First-principles data

Crystal & Space group & Case & expt. & Method & Remark & Theoretical bandgap energy [eV] \\
\hline
Ni4Pt2Co3 & - & slab model of the (100) surface, thickness ≈ 11 Å, indices referred to the ordered cell, Fe substituted for the outermost Ni & - & r²SCAN & - & 0.00 \\
Bi2Te3 & Cm & - & Bi2Te3 (R-3m): band gap = 0.13 eV (298 K) & HSE06+D3(BJ) & - & 0.72 \\
orthorhombic Cu2BaSe2 & - & - & band gap = 1.63 eV (diffuse reflectance) & HSE06 & - & 1.73 \\
InCsBr2 & #15 & - & - & HSE06 & doubtful: it relaxed to a cell whose proportions differ from the given one's by over 8% & 3.31 \\
PdPtLa2 & - & slab model of the (11-20) surface, around 8 Å thick, {110} surface in the parent cubic setting, substitutional Gd on the outermost La sites & - & HSE06 & - & 0.00 \\
SnRaLi2Se4 & #121 & - & - & PBEsol & - & 1.61 \\
Zn5Pd4Hf(101) slab & #123 & 6.0 Å thick & - & HSE06 & - & 0.00 \\
Ni4Pd(101) slab & #139 & 10.1 Å thick & - & HSE06 & - & 0.00 \\
Hf4S & #13 & - & - & HSE06 & - & 0.00 \\
Sc3YTe8 & #5 & - & - & optPBE-vdW & - & 0.00 \\
strontium trisulfide & #41 & - & - & LDA & - & 0.94 \\
vanadium metal(111) slab & #229 & 7.7 Å thick & bulk V (Im-3m): band gap = 0 eV (a metal, no gap) & PBEsol & - & 0.00 \\
Mo2Ta5 & - & slab model of the (0001) surface, around 13 Å thick, {111} surface in the parent cubic setting, substitutional W on the outermost Ta sites & - & HSE06 & - & 0.00 \\
Al3PtTi2 & #194 & - & - & PBEsol+DMFT & - & 0.00 \\
Lu2Ba3O5Te & #123 & - & - & HSE06 & - & 3.00 \\
ZrTi2Nb2N5 & I4mm & (110) surface, 8.7 Å film & - & HSE06 & - & 0.00 \\
Mo6Nb5Ta(001) slab & #71 & 13.5 Å thick & - & r²SCAN & - & 0.00 \\
BiInS2(010) slab & #12 & 3.7 Å thick & - & HSE06 & - & 1.19 \\
2H-silver aluminium oxide(10-10) slab & - & 5.0 Å thick & bulk AgAlO2 (orthorhombic β, Pna21): band gap = 2.95 eV & HSE06 & - & 2.49 \\
ordered Al2Te0.5S2.5 & #44 & - & - & evGW0@r2SCAN & - & 4.47 \\
RbLi2Br2Cl & Imm2 & - & - & SCAN & - & 5.24 \\
GdKS2(11-20) slab & #166 & 6.1 Å thick & GdKS2 (R-3m): band gap = 3.76 eV (doped, band edge in photoluminescence excitation) & r²SCAN & - & 1.86 \\
TaW3Mo8 & Immm & (001) surface, 9.4 Å film & - & HSE06 & - & 0.00 \\
scandium sesquitelluride(100) slab & #70 & 6.1 Å thick & - & mBEEF & - & 0.55 \\